DFT results

beta-Si3N4 (P6_3/m, no. 176) (relaxed from P63/m) was studied in SevenNet-l3i5 (machine-learned potential), where its modulus of rigidity (Hill average) equals 114.7 GPa, its modulus of elasticity (Hill average) equals 294.6 GPa, its elastic stiffness coefficient c11 equals 385.4 GPa, its elastic stiffness coefficient c12 equals 179.0 GPa, its elastic stiffness coefficient c13 equals 105.4 GPa and its elastic stiffness coefficient c33 equals 499.2 GPa. In the lab, Si3N4 (P63/m) shows a shear modulus of 122 GPa (β, ceramic, hot-pressed, directional average), a Young's modulus of 304 GPa (β, ceramic, sintered), a C11 of 438 GPa (β, gas-pressure sintered polycrystal, single-crystal constants derived from X-ray elastic constants via Kröner model, X-ray diffraction), a C12 of 195 GPa (single crystal, Brillouin scattering), a C13 of 127 GPa (single crystal, Brillouin scattering) and a C33 of 600 GPa (β, whiskers).